Simulation summary

Formula	Space group	System	Method	Remark	Result	lab value
wurtzite BAs	-	-	PET-MAD-S 1.6 (machine-learned potential)	-	average lattice thermal conductivity at 300 K 961.3 W/m·K; lattice thermal conductivity κ_⊥ (normal to c) at 300 K 1014 W/m·K; lattice thermal conductivity in the c direction at 300 K 855.3 W/m·K; average κ_L at 300 K (isotopically pure) 1087 W/m·K	BAs (F-43m): thermal conductivity 1320 W/(m K) (295 K); BAs (cubic, F-43m): thermal conductivity 1300 W/(m K); BAs (zincblende, F-43m): thermal conductivity 1160 W/(m K) (single crystal, 298 K, natural boron, highest of many spots, time-domain thermoreflectance)
Al4N3P	P-43m	at 16 GPa	PET-OMat-S (machine-learned potential)	-	average lattice thermal conductivity at 300 K 66.34 W/m·K; average κ_L at 300 K (isotopically pure) 66.37 W/m·K	-
tetragonal ZnHgS2	P-4m2	-	DFT (r2SCAN)	-	average lattice thermal conductivity at 300 K 2.554 W/m·K; lattice thermal conductivity κ_⊥ (normal to c) at 300 K 3.087 W/m·K; lattice thermal conductivity in the c direction at 300 K 1.489 W/m·K; average κ_L at 300 K (isotopically pure) 2.604 W/m·K	-
tetragonal Zn2PBr	P-4m2	-	DFT (r2SCAN)	-	average lattice thermal conductivity at 300 K 2.212 W/m·K; lattice thermal conductivity κ_⊥ (normal to c) at 300 K 2.700 W/m·K; lattice thermal conductivity in the c direction at 300 K 1.236 W/m·K; average κ_L at 300 K (isotopically pure) 2.243 W/m·K	-
tetragonal Zn2SeS	P-4m2	3 + 3 superlattice	DFT (r2SCAN)	doubtful	average lattice thermal conductivity at 300 K 14.43 W/m·K	-
TiSi3C4	Amm2	+2% biaxial strain in the (001) plane	PET-OMat-S (machine-learned potential)	-	average lattice thermal conductivity at 300 K 93.27 W/m·K; average κ_L at 300 K (isotopically pure) 101.3 W/m·K	-
rhombohedral HgZnSe2	R3m	-	PET-OMAD-S (machine-learned potential)	-	average lattice thermal conductivity at 300 K 1.479 W/m·K; lattice thermal conductivity κ_⊥ (normal to c) at 300 K 1.700 W/m·K; lattice thermal conductivity in the c direction at 300 K 1.038 W/m·K; average κ_L at 300 K (isotopically pure) 1.493 W/m·K	-
rhombohedral Al4C3	R-3m	+2% biaxial strain in the (10-10) plane	PET-OMAD-S (machine-learned potential)	-	average lattice thermal conductivity at 300 K 17.22 W/m·K; lattice thermal conductivity κ_⊥ (normal to c) at 300 K 18.31 W/m·K; lattice thermal conductivity in the c direction at 300 K 15.02 W/m·K; average κ_L at 300 K (isotopically pure) 17.26 W/m·K	-
InSb	-	-	DFT (r2SCAN)	-	average lattice thermal conductivity at 300 K 16.09 W/m·K; average κ_L at 300 K (isotopically pure) 16.20 W/m·K	thermal conductivity 0.18 W/(cm K) (300 K)
B4As3P	P-43m	-	PET-OMat-S (machine-learned potential)	-	average lattice thermal conductivity at 300 K 303.2 W/m·K; average κ_L at 300 K (isotopically pure) 318.5 W/m·K	-
CdCN2	R-3m	-	PET-OMat-S (machine-learned potential)	-	average lattice thermal conductivity at 300 K 4.352 W/m·K; lattice thermal conductivity κ_⊥ (normal to c) at 300 K 3.723 W/m·K; lattice thermal conductivity in the c direction at 300 K 5.611 W/m·K; average κ_L at 300 K (isotopically pure) 4.373 W/m·K	-
orthorhombic Hf2N2S	Immm	-	DFT (PBEsol)	doubtful: two programs disagree under PBEsol	average lattice thermal conductivity at 300 K 15.24 W/m·K; average κ_L at 300 K (isotopically pure) 15.40 W/m·K	-
trigonal Ga2AlN3	P3m1	at 5 GPa	PET-MAD-S 1.6 (machine-learned potential)	-	average lattice thermal conductivity at 300 K 158.7 W/m·K; lattice thermal conductivity κ_⊥ (normal to c) at 300 K 176.6 W/m·K; lattice thermal conductivity in the c direction at 300 K 122.8 W/m·K; average κ_L at 300 K (isotopically pure) 180.3 W/m·K	-
zinc-blende AlP	-	+1% uniaxial strain along [110]	PET-OMAD-S (machine-learned potential)	-	average lattice thermal conductivity at 300 K 86.45 W/m·K; average κ_L at 300 K (isotopically pure) 86.45 W/m·K	unstrained AlP (F-43m): thermal conductivity 0.9 W/(cm K) (300 K)
kesterite Cu2ZnSnSe4	I-4	+2% biaxial strain in the (001) plane	PET-MAD-S 1.6 (machine-learned potential)	-	average lattice thermal conductivity at 300 K 4.784 W/m·K; lattice thermal conductivity κ_⊥ (normal to c) at 300 K 4.758 W/m·K; lattice thermal conductivity in the c direction at 300 K 4.837 W/m·K; average κ_L at 300 K (isotopically pure) 4.825 W/m·K	unstrained Cu2ZnSnSe4 (I-4): thermal conductivity 3.2 W/(m K), thermal conductivity 3.3 W/(m K) (300 K)
Ga2SbP	P-4m2	-	DFT (r2SCAN)	-	average lattice thermal conductivity at 300 K 28.47 W/m·K; lattice thermal conductivity κ_⊥ (normal to c) at 300 K 30.10 W/m·K; lattice thermal conductivity in the c direction at 300 K 25.22 W/m·K; average κ_L at 300 K (isotopically pure) 29.42 W/m·K	-
MgHgS2	P-4m2	-	PET-OMat-S (machine-learned potential)	doubtful	average lattice thermal conductivity at 300 K 2.788 W/m·K; lattice thermal conductivity κ_⊥ (normal to c) at 300 K 3.421 W/m·K; lattice thermal conductivity in the c direction at 300 K 1.523 W/m·K; average κ_L at 300 K (isotopically pure) 2.832 W/m·K	-
ZnAl2O4 spinel	Fd-3m	-	PET-MAD-S 1.6 (machine-learned potential)	-	average lattice thermal conductivity at 300 K 25.81 W/m·K; average κ_L at 300 K (isotopically pure) 26.57 W/m·K	thermal conductivity 27.3 W/(m K) (ceramic, 97.0% dense, xenon flash)
tetragonal MgO	P4_2/mnm	-	DFT (r2SCAN)	-	average lattice thermal conductivity at 300 K 81.74 W/m·K; lattice thermal conductivity κ_⊥ (normal to c) at 300 K 73.36 W/m·K; lattice thermal conductivity in the c direction at 300 K 98.48 W/m·K; average κ_L at 300 K (isotopically pure) 89.17 W/m·K	MgO (Fm-3m): thermal conductivity 40 W/(m K) (ceramic, 293 K, dense), thermal conductivity 38 W/(m K) (ceramic, 298 K); MgO (cubic, Fm-3m): thermal conductivity 37.7 W/(m K) (311 K)
wurtzite ZnS	P6_3mc	+1.5% uniaxial strain along [1-100]	PET-OMat-S (machine-learned potential)	-	average lattice thermal conductivity at 300 K 29.74 W/m·K; lattice thermal conductivity κ_⊥ (normal to c) at 300 K 29.94 W/m·K; lattice thermal conductivity in the c direction at 300 K 29.34 W/m·K; average κ_L at 300 K (isotopically pure) 32.16 W/m·K	unstrained ZnS (sphalerite, F-43m): thermal conductivity 26.6 W/(m K); unstrained ZnS (wurtzite, P63mc): thermal conductivity 27 W/(m K) (in the basal plane); unstrained ZnS (zincblende, F-43m): thermal conductivity 0.26 W/(cm K) (300 K)
tetragonal GaAl2As2Sb	I-4m2	at 6 GPa	PET-OMat-S (machine-learned potential)	-	average lattice thermal conductivity at 300 K 22.18 W/m·K; lattice thermal conductivity κ_⊥ (normal to c) at 300 K 25.41 W/m·K; average κ_L at 300 K (isotopically pure) 22.47 W/m·K	-
tetragonal K4SSe	P4/mmm	-	DFT (PBEsol)	doubtful: two programs disagree under PBEsol	average lattice thermal conductivity at 300 K 2.239 W/m·K; lattice thermal conductivity κ_⊥ (normal to c) at 300 K 2.322 W/m·K	-
Si-III	-	-1.2% uniaxial strain along [111]	PET-MAD-S 1.6 (machine-learned potential)	metallic, and in good metals electrons carry most of the heat; the lattice part leaves out scattering by electrons, so may be too high	average lattice thermal conductivity at 300 K 34.45 W/m·K; lattice thermal conductivity κ_⊥ (normal to c) at 300 K 34.69 W/m·K; lattice thermal conductivity in the c direction at 300 K 33.99 W/m·K; average κ_L at 300 K (isotopically pure) 35.59 W/m·K	unstrained Si (Ia-3): thermal conductivity 20 W/(m K) (polycrystal, 300 K, measured total)
rhombohedral Al4P2AsSb	R3m	at 4 GPa	PET-OMat-S (machine-learned potential)	-	average lattice thermal conductivity at 300 K 15.53 W/m·K; lattice thermal conductivity κ_⊥ (normal to c) at 300 K 20.57 W/m·K; average κ_L at 300 K (isotopically pure) 15.58 W/m·K	-